Calculated properties

## Sn₂PtSe₆ (space group #164), on the lattice of Sn2PtS6
BEEF-vdW results
bulk modulus: 41 GPa

## BaPbO₂ (space group #123), on the lattice of BaCaO2
HISS results
bulk modulus: 126 GPa

## AlB2-type CrB₂
r²SCAN results
bulk modulus: 245 GPa
experimental value: bulk modulus = 228 GPa

## GaAl3SbPAs2 (space group Imm2), Imm2 order with 100% unlike pairs
GGA-PBEsol results
bulk modulus: 69 GPa

## Hf2NbSb (space group P4/mmm)
PET-OMat-S (machine-learned potential) results
bulk modulus: 125 GPa

## CsTlZn₂Sb₂ (space group #164)
MACE-MPA-0 (machine-learned potential) results
bulk modulus: 26 GPa

## BaPtZn₃ (space group #221)
r²SCAN results
bulk modulus: 71 GPa

## Ra2Sr2SiGe (space group P-4m2)
GGA-PBEsol results
bulk modulus: 23 GPa